DFT results

DFT-PBEsol run on BiGeTe2 (R-3m, #166) finished: ΔHf = -0.1 eV/atom
DFT-PBEsol run on In2Al2AsSb3 (P-4m2, #115) finished: reciprocal of the direction-averaged inverse hole effective mass = 0.070 m₀, VRH shear modulus G = 26.05 GPa, Hill Young's modulus EH = 66.78 GPa, C11 = 91.10 GPa, C12 = 23.03 GPa
r²SCAN+rVV10+SOC run on InGaAsSb (Pmn21, #31) (remark: doubtful: it includes the strain energy of another functional's geometry) finished: ΔHf = -0.3 eV/atom
DFT (LDA) run on CaYGaSi (Amm2, #38) finished: D(E) averaged from about 0.2 eV below to about 0.2 eV above EF = 0.646 states/eV per atom
r²SCAN+SOC run on CaMn2As2 (P-3m1), +1% biaxial strain in the (0001) plane (remark: not the ground state) finished: total magnetic moment per atom = 2.0 μB/atom
DFT-PBEsol run on BaAgZnGa2 (I-4m2, #119) finished: D(E) averaged from about 0.2 eV below to about 0.2 eV above EF = 0.561 states/eV per atom, intraband plasma frequency ωp (isotropic average) = 4.836 eV, basal-plane Drude plasma energy ħω_p = 4.550 eV, ωp ∥ c = 5.362 eV, direction-averaged ρλ = 14.25 10⁻¹⁶ Ω m², basal-plane ρλ = 14.48 10⁻¹⁶ Ω m²
DFT-HSE06 run on Cs3AuBr2 (I4/mmm) finished: computed Eg = 3.3 eV
TPSS run on A15 Mo3Ir, uniaxial strain ε = -2% along [111] finished: D(E) averaged from about 0.2 eV below to about 0.2 eV above EF = 1.135 states/eV per atom
DFT-r2SCAN run on BaCdOSe (P63mc, #186) finished: ΔHf = -1.9 eV/atom
GAM run on SrO2 (Cmcm), -1% uniaxial strain along [100] finished: mean atomic volume = 18 Å3/atom; vs experiment: unstrained SrO2 (I4/mmm): volume = 13.76 Å³/atom (diffraction)
DFT-PBEsol run on LiNbO3-type ZnSnO3 (R3c, #161), +1% (11-20) biaxial strain finished: mean atomic volume = 11 Å3/atom
rMS-RPBEl run on TiNiSi (P4/nmm, #129) finished: mean atomic volume = 13 Å3/atom; vs experiment: TiNiSi (Pnma): volume = 13.19 Å³/atom (diffraction)
DFT-PBEsol run on SrHgF4 (P4/nmm, #129), 2:2 superlattice finished: mean atomic volume = 15 Å3/atom
DFT-HSE06 run on ZnTeO4 (P2/c, #13), at 4 GPa finished: first-shell Zn bond distance (max.) = 2.153 angstrom, ΔV/V = -2.758 %
DFT-HSE06 run on YPdAu4 (F-43m, #216) finished: mean atomic volume = 19 Å3/atom
DFT-PBEsol run on rocksalt CdSe, +1% (001) biaxial strain finished: basal-plane ρλ = 53.17 10⁻¹⁶ Ω m², ρ0 × λ (∥ c) = 32.79 10⁻¹⁶ Ω m², strain energy = 1.749 meV/atom, average in-plane stress (tensile positive) = 1.266 GPa